| Compound | Symmetry | Case | Method | Remark | Result | measured |
|---|---|---|---|---|---|---|
| Zn₄Au₅Hf | P4/mmm, no. 123 | under biaxial strain of +1% in the (001) plane | MACE-MPA-0 (machine-learned potential) | - | volume per atom 17 Å3/atom | - |
| CdCu₂Nd₂ | Immm, no. 71 | - | DFT-PBEsol | - | formation energy from the elements -0.2 eV/atom | - |
| Al₄Se₄TeS | Pmm2, no. 25 | under biaxial strain of -1.5% in the (100) plane | mBJ | - | CBM effective mass 0.56 m0 | - |
| Al₆Si₅ | R3̄c, no. 167 | external pressure of 15 GPa | DFT (r2SCAN) | - | harmonic mean of the directional hole effective masses 0.351 m0 | - |
| CuCo₄Ti | F4̄3m, no. 216 | - | DFT-PBEsol | doubtful | net magnetic moment μ 0.6 μ_B/atom | - |
| Ru₃CrLa₂P₄ | P4̄m2, no. 115 | - | DFT (r2SCAN) | - | volume per atom 17 Å3/atom | - |
| Pd₃PtGe₂ | P6̄m2, no. 187 | - | LAK | doubtful: it includes the strain energy of another functional's geometry | formation energy from the elements -0.3 eV/atom | - |
| GaCrB₂O₆ | R3̄, no. 148 | under uniaxial strain of +0.75% in the [0001] direction | AK13 | - | largest single-site spin moment (m_max) 2.958 μ_B | - |
| orthorhombic CuLa₂O₄ | - | under uniaxial strain of +3% in the [010] direction | PET-MAD-S 1.6 (machine-learned potential) | - | volume per atom 14 Å3/atom | unstrained CuLa2O4 (Cmce): volume = 13.63 Å³/atom (diffraction) |
| C₂H₅SbO₂ | P1, no. 1 | external pressure of 4 GPa | optPBE-vdW | - | calculated min. direct gap 3.636 eV | - |
| Pt₂HfS₃Se₃ | P3m1, no. 156 | - | PET-MAD-S 1.6+D3(BJ) (machine-learned potential) | - | minimum optical phonon frequency ω_min at the Γ point (imaginary modes negative) 24.16 cm⁻¹ | - |
| PbCoIrMn | F4̄3m, no. 216 | - | HSE12s | - | bulk modulus B 129 GPa | - |
| SnHf₂SSe₅ | P3m1, no. 156 | under biaxial strain of -2% in the (0001) plane | HSE06+D3 | - | a 3.666 angstrom; lattice parameter c 19.10 angstrom; mass density 6.739 g cm⁻³; mean nearest-neighbour distance 2.626 angstrom; minimum first-shell distance around Se 2.645 angstrom; largest Se–ligand distance in the first coordination shell 2.660 angstrom | - |
| Al₂Fe₇ | P3̄m1, no. 164 | - | DFT-PBEsol | doubtful | minimum first-shell distance around Fe 2.331 angstrom | - |
| ZrSSe | Pmn2₁, no. 31 | - | HSE06+D3(BJ) | - | calculated min. direct gap 1.183 eV; harmonic mean of the directional hole effective masses 0.513 m0 | - |
| MnCd₃S₃Se | Amm2, no. 38 | under biaxial strain of +1% in the (001) plane | hybrid DFT (HSE06) | - | calculated energy gap 1.9 eV | - |